DFT results

| Compound | Symmetry | Method | Cell volume per atom [A^3/atom] | expt. |
|---|---|---|---|---|
| 4H-ZnS | P63mc | PBEsol | 19.2 | volume 19.81 Å³/atom (4-layer polytype, diffraction) |
| La₂Sn intermetallic | P6₃/mmc | r2SCAN | 32.2 | - |